PBEsol gives Fe6SiN2 (space group P-31m, No. 162) (under 15 GPa pressure) a magnetic moment of 0.86 μB/atom. rev-vdW-DF2 gives W3PtS6Se2 (space group P3m1, No. 156) a volume of 19.0 Å³/atom. LDA gives ruthenium monophosphide (space group Pnma, No. 62) (under 8 GPa pressure) a density of states within about 0.2 eV of the Fermi level of 0.534 states/eV per atom. mBEEF gives Al4SnSiTe2 (space group I-4) (remark: doubtful) an electron effective mass of 0.38 m_e. HSE06+D3 gives LiTlO (space group P63mc, No. 186) a volume of 16.2 Å³/atom. r2SCAN predicts that NaH6PO6 (space group P212121, No. 19) (under 5 GPa pressure) (remark: without LO-TO splitting) has a highest zone-center phonon of 3716 cm-1. r2SCAN gives Bi2S2Se (space group Immm, No. 71) an electron effective mass of 0.18 m_e. HSE06 predicts that CdZn4Se3Te2 (space group Cm, No. 8) (+1.6% (001) biaxial strain, out-of-plane dimension fixed) (remark: doubtful) has a hole mass (harmonic mean over directions) of 0.294 m_e. PBEsol gives Ba2SnTe3 (space group P-3m1, No. 164) a calculated band gap of 1.31 eV. HSE06@PBE gives AlSn2NbO6 (space group Amm2) a calculated band gap of 2.83 eV. r2SCAN gives CsCrS2 (space group Immm) (spins alternating (001) planes) a density of 3.334 g/cm³ and a mean distance to the nearest neighbour of 2.597 Å. r2SCAN predicts that V3PdN (space group Pm-3m, No. 221) has a bulk modulus of 247 GPa. PBEsol gives Sc3Au2Ag (space group P4/mmm, No. 123) (remark: without LO-TO splitting) a highest zone-center phonon of 231 cm-1. optB88-vdW gives strontium zinc oxide (space group P4/mmm, No. 123) (remark: without LO-TO splitting) a highest zone-center phonon of 490 cm-1. r²SCAN-L predicts that fcc rhodium metal (-1% [110] uniaxial strain) has a volume of 14.0 Å³/atom. In experiments on unstrained Rh (Fm-3m), the volume is 13.75 Å³/atom (diffraction). HSE06 predicts that Ge8H24N6NiO4 (space group P-1, No. 2) has a largest spin moment on one atom of 1.690 μB. rev-vdW-DF2 gives Ti3VS3Se5 (space group P3m1, No. 156) (at the lattice parameters of Mo3VS3Se5) a magnetic moment of 0.06 μB/atom. optB88-vdW predicts that GaBr2I (space group C2/m, No. 12) (under 2 GPa pressure) has an electron effective mass of 0.50 m_e. PET-MAD-S 1.6 (machine-learned potential) gives AgAuGa2Te8 (space group P-1, No. 2) a bulk modulus of 36 GPa. r²SCAN+D3(BJ) predicts that LuBr3 (space group P63/m) has a calculated band gap of 3.76 eV. PBEsol predicts that Sc9Al3O2 (space group P-3m1, No. 164) (uniaxial [11-20] strain of -3.6%, laterally clamped) has an energy relative to the unstrained cell of 13.88 meV/atom and a uniaxial stress, positive in tension of -7.126 GPa. r2SCAN gives MoCrGaC (space group P-3m1) a bulk modulus of 198 GPa. SCAN predicts that CaAg2C2O6 (space group P-3, No. 147) (remark: doubtful: it includes the strain energy of another functional's geometry) has a formation energy of -1.56 eV/atom. r2SCAN gives Ag2Cu3CoSn2 (space group Pm) a volume of 15.3 Å³/atom.